Li2ScBS4 in I-4 | r²SCAN (remark: without LO-TO splitting) | highest phonon wavenumber at q = 0 (without LO–TO splitting): 583 cm-1
CaLa2Zn intermetallic in P4/mmm, +1.6% (100) biaxial strain | HSE (remark: without LO-TO splitting) | highest phonon wavenumber at q = 0 (without LO–TO splitting): 134 cm-1
RbVOBr3Cl in P1 | rVV10 (remark: without LO-TO splitting) | highest phonon wavenumber at q = 0 (without LO–TO splitting): 957 cm-1
Al2PAs in Pmc21, at 4 GPa | GGA-PBEsol (remark: without LO-TO splitting) | highest phonon wavenumber at q = 0 (without LO–TO splitting): 451 cm-1
Rb2LiZrOF5 in I4mm | GGA-PBEsol (remark: without LO-TO splitting) | highest phonon wavenumber at q = 0 (without LO–TO splitting): 732 cm-1
CrMo2Fe6Si3 in Immm | SevenNet-0 (machine-learned potential) (remark: doubtful: it relaxed to a cell whose proportions differ from the given one's by over 8%; without LO-TO splitting) | highest phonon wavenumber at q = 0 (without LO–TO splitting): 334 cm-1
Si2C3 in I-4m2, at 2.5 GPa | GGA-PBEsol (remark: without LO-TO splitting) | highest phonon wavenumber at q = 0 (without LO–TO splitting): 1017 cm-1
SiGe7 in P-4m2 | r²SCAN (remark: without LO-TO splitting) | highest phonon wavenumber at q = 0 (without LO–TO splitting): 399 cm-1
Pb4ZnS2Te3 in R3m | r²SCAN (remark: without LO-TO splitting) | highest phonon wavenumber at q = 0 (without LO–TO splitting): 220 cm-1
Mg2AlSn intermetallic in I4/mmm | PET-MAD-S 1.6 (machine-learned potential) (remark: without LO-TO splitting) | highest phonon wavenumber at q = 0 (without LO–TO splitting): 254 cm-1
tetragonal silver indium selenide, uniaxial strain ∥ [110]: -3% | GAM (remark: without LO-TO splitting) | highest phonon wavenumber at q = 0 (without LO–TO splitting): 180 cm-1; vs lab value: unstrained AgInSe2 (I-42d): highest zone-centre phonon 219 cm⁻¹ (single crystal, polarised far-infrared reflectivity at room temperature)
MAX-phase niobium gallium carbide | PET-OMat-S (machine-learned potential) (remark: without LO-TO splitting) | highest phonon wavenumber at q = 0 (without LO–TO splitting): 630 cm-1
CoNi3Pt2 intermetallic in P3m1 | MACE-MPA-0 (machine-learned potential) (remark: without LO-TO splitting) | highest phonon wavenumber at q = 0 (without LO–TO splitting): 255 cm-1
cubic cesium cadmium chloride in Pm-3m | GGA-PBEsol (remark: without LO-TO splitting) | highest phonon wavenumber at q = 0 (without LO–TO splitting): 234 cm-1
Sr2ZnSi in Amm2 | HSE (remark: without LO-TO splitting) | highest phonon wavenumber at q = 0 (without LO–TO splitting): 247 cm-1
cesium iridium selenide CsIrSe2 in P-3m1 | optB86b-vdW (remark: without LO-TO splitting) | highest phonon wavenumber at q = 0 (without LO–TO splitting): 208 cm-1
Ba2OTe in P4/nmm, sheared by +3% between the [001] and [100] axes | r²SCAN (remark: without LO-TO splitting) | highest phonon wavenumber at q = 0 (without LO–TO splitting): 372 cm-1
Ta4Cr intermetallic in R-3m | HSE (remark: without LO-TO splitting) | highest phonon wavenumber at q = 0 (without LO–TO splitting): 258 cm-1
Ga6NP5 in Pmm2 | r²SCAN (remark: without LO-TO splitting) | highest phonon wavenumber at q = 0 (without LO–TO splitting): 574 cm-1
3R-tantalum disulfide, -1% (0001) biaxial strain | r2SCAN+D3(BJ) (remark: without LO-TO splitting) | highest phonon wavenumber at q = 0 (without LO–TO splitting): 410 cm-1; vs lab value: unstrained TaS2 (2H, P63/mmc): highest zone-centre phonon 400 cm⁻¹ (Raman spectroscopy)
Co4Pt5 in I4/mmm | EAM (force field) (remark: without LO-TO splitting) | highest phonon wavenumber at q = 0 (without LO–TO splitting): 223 cm-1
gold silicide Au4Si in I-42m, uniaxial strain ∥ [110]: -4.5% | PET-OMat-S (machine-learned potential) (remark: without LO-TO splitting) | highest phonon wavenumber at q = 0 (without LO–TO splitting): 300 cm-1
TaPtSe3Te in Cm | rVV10 (remark: without LO-TO splitting) | highest phonon wavenumber at q = 0 (without LO–TO splitting): 247 cm-1
magnesium boride Mg2B in P-3m1 | GGA-PBEsol (remark: without LO-TO splitting) | highest phonon wavenumber at q = 0 (without LO–TO splitting): 760 cm-1
barium orthothiophosphate in R-3m | GGA-PBEsol (remark: without LO-TO splitting) | highest phonon wavenumber at q = 0 (without LO–TO splitting): 561 cm-1
K4OI2 in I4/mmm | GGA-PBEsol (remark: without LO-TO splitting) | highest phonon wavenumber at q = 0 (without LO–TO splitting): 280 cm-1
palladium platinum bromide PdPtBr6 in R-3, at the lattice parameters of NiPtBr6 | HSE (remark: doubtful: a missing or small moment may come from starting with too little spin, or none; without LO-TO splitting) | highest phonon wavenumber at q = 0 (without LO–TO splitting): 212 cm-1
Mg2CdSc6In3 intermetallic in C2/m | PET-MAD-S 1.6 (machine-learned potential) (remark: without LO-TO splitting) | highest phonon wavenumber at q = 0 (without LO–TO splitting): 281 cm-1
Pd2CuGa in P4/mmm | GGA-PBEsol (remark: without LO-TO splitting) | highest phonon wavenumber at q = 0 (without LO–TO splitting): 232 cm-1
Fe8Co2AlSn intermetallic in I4/mmm | GGA-PBEsol (remark: without LO-TO splitting) | highest phonon wavenumber at q = 0 (without LO–TO splitting): 327 cm-1
K5AuO2Te in P4/mmm | GGA-PBEsol (remark: without LO-TO splitting) | highest phonon wavenumber at q = 0 (without LO–TO splitting): 595 cm-1
Ti2AgCu intermetallic in P4mm | HSE (remark: without LO-TO splitting) | highest phonon wavenumber at q = 0 (without LO–TO splitting): 314 cm-1